Simulation summary

r2SCAN predicts that Ga2AlBP4 [Cm] (remark: doubtful: it includes the strain energy of another functional's geometry) has a formation enthalpy of -0.4 eV atom⁻¹.

MACE-MPA-0 (machine-learned potential) predicts that monoclinic In2SiGeO7 [Cm] has a bulk elastic modulus of 129 GPa.

HSE06@PBE predicts that Tl3NbSe4 [I-43m] has a calculated band gap Eg of 2.6 eV.

r2SCAN gives a neutral aluminum antisite on the nickel site in trigonal AlCuNi [P3m1] (simulation box of 27 atoms) (remark: doubtful: the average over energy may be far from the value at the Fermi level itself, and can even change the other way) a density of electronic states g(E) within roughly 0.4 eV on either side of the Fermi level of 0.504 states/eV per atom.

r2SCAN predicts that a sheet of HfSSe has a cell parameter a of 3.702 Å, a lattice constant b of 6.403 Å and a vertical height h between the lowest and highest atoms of 3.187 Å.

rSCAN predicts that the (100) surface of Ga3AsSb2 [I-4m2] (6.3 Å film) (remark: doubtful: the gap is so narrow that the bands may be crossed or inverted) has a calculated lowest direct bandgap of 0.479 eV.

PBEsol predicts that monoclinic SnSi5C6 [Pm] has a formation enthalpy of 0.0 eV atom⁻¹.

r2SCAN+D3(BJ) gives a sheet of γ-GaSe [R3m] (1 layer) a cleaving energy of 0.3 J/m².

LDA gives monoclinic Sn2Ge2CSi7 [Cm] (remark: doubtful: it includes the strain energy of another functional's geometry) a mixing enthalpy with respect to Cm Sn2Ge3Si7 and Cm Sn2C3Si7 of 59.79 meV atom⁻¹.

LDA gives a niobium-on-vanadium substitution in monoclinic MoVC [Cm] (25% Nb doping, +1% biaxial strain in the (11-20) plane) a density of electronic states g(E) within roughly 0.4 eV on either side of the Fermi level of 0.498 states/eV per atom.

PBE predicts that the (001) face of orthorhombic TiHfSi [Cmcm] (film 4.3 angstroms in thickness) has an electron work function of 3.4 eV.

revTPSS gives HfZrTi2NbN5 [Imm2] a density of electronic states g(E) within roughly 0.4 eV on either side of the Fermi level of 0.407 states/eV per atom.

In the lab, LiTaO3 (R3c) shows a volume of 10.57 Å³/atom (293 K, diffraction). PBE gives LiNbO3-type lithium metatantalate an atomic volume of 11 Å³ per atom.

rVV10 gives an atomically thin sheet of rhombohedral ordered InSe0.5S0.5 [R3m] (4-layer slab) a cleaving energy of 0.3 J/m².

SevenNet-0 (machine-learned potential) gives NiAs-type platinum monobismuthide a formation enthalpy of -0.3 eV atom⁻¹.

rev-vdW-DF2 gives a thin (101)-oriented layer of LiMgN (lithium magnesium nitride) (ca. 12 Å thick, outermost lithium exchanged for potassium) a calculated band gap Eg of 0.0 eV.

PBEsol gives a neutral gallium vacancy in alpha-silver gallate (simulation box of 28 atoms) a mean radial displacement of the defect's first coordination shell (positive outward) of 0.192 Å and a maximum atomic displacement in the host lattice of 0.193 Å.

In experiments on the (10-10) surface of ZnO (P63mc), the electron affinity is 4.6 eV (single crystal, (10-10) face, sputtered and annealed, extrapolated to time zero after annealing, ARUPS). LDA gives the (10-10) face of ZnO (zinc monoxide) (film 5.6 angstroms in thickness) an E_vac − E_CBM of 5.0 eV.

PBEsol gives an atomically thin sheet of WNbTe4 (remark: doubtful) a density of electronic states g(E) within roughly 0.4 eV on either side of the Fermi level of 0.570 states/eV per atom.

LDA predicts that monoclinic SnGeS2Se2 [Pm] (remark: doubtful: the gap is so narrow that the bands may be inverted) has an effective mass of electrons of 0.43 m₀.

WC predicts that the (100) face of tetragonal ordered CdSe0.5Te0.5 [P4/nmm] (film 8.3 angstroms in thickness) has an E_vac − E_CBM of 3.9 eV.

MACE-MPA-0 (machine-learned potential) gives rhombohedral CdZn5S2Se4 [R3] a C44 of 20.79 GPa, a highest phonon frequency at q = 0 for the cell used in the calculation of 262.5 cm-1, a mixing enthalpy with respect to R3 Cd3SSe2 and R3 Zn3SSe2 of 14.9 meV atom⁻¹, a Poisson's ratio (Voigt–Reuss–Hill average) of 0.312, a longitudinal sound speed in the polycrystalline material of 4.281 km/s and an aggregate shear-wave velocity VS of 2.236 km/s.

PET-MAD-S 1.6 (machine-learned potential) predicts that a neutral gallium antisite on the antimony site (site 2 of 2) in trigonal Ga3PSb2 [P3m1] (24-atom supercell, elemental reference states) has a defect formation energy of 1.1 eV.

PBEsol gives the (0001) face of phenacite-type trigermanium tetranitride (film 7.7 angstroms in thickness) an E_vac − E_CBM of 5.1 eV.